With LDA (VWN), we obtain for 2H-tungsten diselenide (at 4 GPa) a computed smallest direct gap of 1.593 eV. In experiments on WSe2 (P63/mmc) at ambient pressure, the smallest direct gap is 1.69 eV (0 K, reflectance of the A exciton).